ScYN2, slab model of the (11-20) surface, around 8 angstroms thick, outermost scandium swapped out for aluminum; HSE06; theoretical band gap 2.3 eV
Ga2PAs (P3m1), (11-20) surface, 7.8 Å film; HSE06@PBE; theoretical band gap 2.2 eV [measured: bulk Ga2PAs (alloy, F-43m): band gap 2.0 eV (300 K)]
Cd3S2Se(0 1 0) surface (Imm2, #44), t_film = 18.8 Å; TPSS; theoretical band gap 1.3 eV
Sc2GaAl3N6 (C2/m); RPBE; theoretical band gap 1.7 eV